Calculated properties

formula & space group & case & theory & remark & result & observed \\
\hline
ordered In$_{0.5}$Ga$_{0.5}$N & P3m1 & - & r2SCAN meta-GGA & - & electron effective mass m* 0.08 mₑ & - \\
YbSi & Cmcm & +1.6% uniaxial strain along [100], other dimensions held & GGA-PBEsol & without LO-TO splitting & highest optical phonon frequency at Γ 392 cm⁻¹ & - \\
B2 NiAl & - & +1% biaxial strain in the (001) plane, other dimensions held & MACE-MPA-0 (machine-learned potential) & - & total energy per atom referenced to zero strain 2.636 meV atom⁻¹; mean in-plane stress (negative in compression) 3.422 GPa & - \\
MoFe$_{2}$Al & I4/mmm & - & r2SCAN meta-GGA & - & cell volume per atom 12.9 Å³ per atom & - \\
Hf$_{4}$CoCu & C2/m & - & MACE-MPA-0 (machine-learned potential) & - & cell volume per atom 18.3 Å³ per atom & - \\
Cs$_{2}$SnAs$_{2}$ & Ibam & - & SCAN & doubtful: it includes the strain energy of another functional's geometry & enthalpy of formation -0.55 eV/atom & - \\
ordered Ga$_{0.75}$Al$_{0.25}$As$_{0.25}$Sb$_{0.75}$ & P3m1 & +1% biaxial strain in the (10-10) plane & MACE-MPA-0 (machine-learned potential) & - & cell volume per atom 28.7 Å³ per atom & - \\
chalcopyrite AgAlS$_{2}$ & - & - & HSE06@PBE & - & calculated E$_{g}$^dir 3.161 eV & band gap 3.13 eV (single crystal, room-temperature gap) \\